Calculated properties

According to hybrid DFT (HSE06), C<sub>3</sub>O<sub>3</sub>N<sub>3</sub>Cl<sub>3</sub> in C2 has a calculated electronic band gap of 4.90 eV.

At the hybrid DFT (HSE06) level, Rb2LiAlF6 in Fm-3m shows a calculated electronic band gap of 10.14 eV.

At the hybrid DFT (HSE06) level, Cu<sub>4</sub>NbS<sub>4</sub>Cl in C2 shows a calculated electronic band gap of 2.68 eV.

According to DFT (r2SCAN), Zr2Ti2As3 in I213 has a calculated electronic band gap of 0.00 eV.

At the DFT-PBE level, UB6 in Pm-3m shows a calculated electronic band gap of 0.00 eV.

At the hybrid DFT (HSE06) level, NaLi2Zn3P3 in R3m shows a calculated electronic band gap of 1.94 eV.

According to DFT (r2SCAN), BiCuF6 in C2/m has a calculated electronic band gap of 1.38 eV.

According to hybrid DFT (HSE06), BeV<sub>2</sub>O<sub>6</sub> in P-1 has a calculated electronic band gap of 4.20 eV.

At the hybrid DFT (HSE06) level, Hf<sub>2</sub>GeSiO<sub>8</sub> in I-4 shows a calculated electronic band gap of 6.44 eV.

According to hybrid DFT (HSE06), MgZr2Br6 in P-3m1 has a calculated electronic band gap of 1.34 eV.

At the r²SCAN+U level, MgMoO<sub>4</sub> in F-43m shows a calculated electronic band gap of 4.87 eV. Experimentally, MgMoO4 (C2/m) has an optical gap of 4.97 eV (the energy at which the edge's Urbach tails converge, from 100 to 500 K, by optical absorption, on a single crystal).

At the hybrid DFT (HSE06) level, NaF<sub>2</sub> in P2<sub>1</sub>/m shows a calculated electronic band gap of 4.07 eV.